formula  space group  experiment  functional  formation energy per atom [eV/atom]
hexagonal SrSi$_{2}$  P6/mmm  SrSi2 (I41/amd): formation enthalpy -120.9 kJ/mol (298 K, Knudsen effusion mass spectrometry and weight loss)  DFT (r2SCAN)  -0.4
monoclinic Cu$_{2}$C$_{6}$N$_{5}$H$_{4}$Br  Cc  -  r2SCAN+rVV10  0.1
langasite-type Sr$_{3}$Al$_{3}$NbSi$_{2}$O$_{14}$  -  -  DFT (r2SCAN)  -3.3
WSn2  Fddd  -  DFT (r2SCAN)  0.3
orthorhombic AgMg$_{2}$InSe$_{4}$  Pmn2$_{1}$  -  DFT (r2SCAN)  -1.0
orthorhombic VAlB  Cmcm  -  DFT (r2SCAN)  -0.6
monoclinic HfW$_{2}$O$_{8}$  C2/c  -  r2SCAN+rVV10  -2.7
Sr8Sc4Ga4O19  Cm  -  DFT (r2SCAN)  -3.0